When InBi (P4/nmm) is measured, the volume is 29.88 Å³/atom (diffraction). Within PBEsol, indium bismuthide [#87] is found to have a mean atomic volume of 29.4 Å³ per atom.

Within r²SCAN+rVV10, Pb3Sn2S2Se3 [#160] is found to have an E_f of -0.60 eV atom⁻¹.

Within r²SCAN+rVV10, Re9CN2 [P-62m] (remark: doubtful: it includes the strain energy of another functional's geometry) is found to have an E_mix (ref. Re3N and Re3C, both P-6m2) of -4.182 meV/atom.

Ca3ZnAl3Ge2 [#189] was studied in SOGGA, where its E_f equals -0.47 eV atom⁻¹.

Within r²SCAN, TaNb2Mo5 [#139] is found to have an electronic density of states near the Fermi level (within about 0.2 eV) of 0.513 states/eV per atom.

Ta3Nb4 [#139] was studied in r²SCAN, where its electronic density of states near the Fermi level (within about 0.2 eV) equals 1.423 states/eV per atom.

Within HSE06, Rb2AuF [Cmcm] is found to have a frequency of the lowest Γ-point optical mode (negative values denote imaginary frequencies) of -68.12 1/cm.

Cd3Be3S2Se4 [#156] was studied in r²SCAN, where its mean atomic volume equals 21.6 Å³ per atom.

Within HSE06+D3(BJ), ScSbSeTe2 [C2/m] is found to have a CBM effective mass of 0.46 m0.

Within PBEsol, MgAg2GeSe4 [I-42m] is found to have a frequency of the lowest Γ-point optical mode (negative values denote imaginary frequencies) of 31.38 1/cm.

Within PET-OMat-S (machine-learned potential), AuLi2Zn [#216] is found to have an elastic stiffness constant C44 of 37.83 GPa and a νH of 0.366.

B2 PdAl [Pm-3m] (+1.12% shear strain between [110] and [001]) was studied in SCAN, where its electronic density of states near the Fermi level (within about 0.2 eV) equals 0.298 states/eV per atom, its mean Fermi velocity ⟨vF⟩ equals 10.91 10⁵ m/s, its energy difference ΔE with respect to the unstrained lattice equals 0.505 meV/atom and its stress in shear equals 1.076 GPa.

Cs2FeF5 [#123] was studied in HISS, where its mean atomic volume equals 22.1 Å³ per atom.

K2Na2OSe [#99] was studied in HSE06, where its calculated energy band gap equals 2.83 eV.

Within HSEsol, perovskite potassium magnesium fluoride [#221] (shear strain of +3.38% between the [001] and [110] directions) is found to have a calculated Eg^dir of 9.787 eV, an energy difference ΔE with respect to the unstrained lattice of 2.216 meV/atom and a stress in shear of 1.696 GPa.

Within r²SCAN, Cs2Ag2HfSe2S2 [#5] is found to have a CBM effective mass of 0.36 m0.

MgZn3S3Se [P3m1] was studied in r²SCAN, where its E_f equals -1.11 eV atom⁻¹.

Within PBEsol, InGa3P2Sb2 [#160] (remark: without LO-TO splitting) is found to have a highest optical phonon frequency at Γ of 351 1/cm.

Within PBEsol, HfGaAl [#74] (remark: without LO-TO splitting) is found to have a highest optical phonon frequency at Γ of 456 1/cm.

Au4AgSn3 [#25] was studied in PBEsol, where its E_f equals -0.12 eV atom⁻¹.

HfTa3Pt8 [#71] was studied in MACE-MPA-0 (machine-learned potential), where its arithmetic mean of the Voigt and Reuss shear moduli equals 73.10 GPa, its VRH Young's modulus equals 199.1 GPa, its highest phonon frequency at q = 0 for the cell used in the calculation equals 162.8 1/cm, its νH equals 0.361, its polycrystalline longitudinal sound velocity equals 4.221 km s⁻¹ and its transverse elastic wave velocity in the polycrystal equals 1.966 km s⁻¹.

Within AM05, Al3Te2Se [#12] (remark: doubtful: it includes the strain energy of another functional's geometry) is found to have an E_mix (ref. AlTe and AlSe, both Fm-3m) of 14.60 meV/atom.

Rb3ZnF6 [#2] was studied in r²SCAN, where its elastic Debye temperature θD equals 143.9 K.

platinum(II) sulfide [#84] (uniaxial strain ε = -3% along [110]) was studied in PET-MAD-S 1.6 (machine-learned potential), where its energy difference ΔE with respect to the unstrained lattice equals 6.957 meV/atom and its tension-positive uniaxial stress equals -4.211 GPa.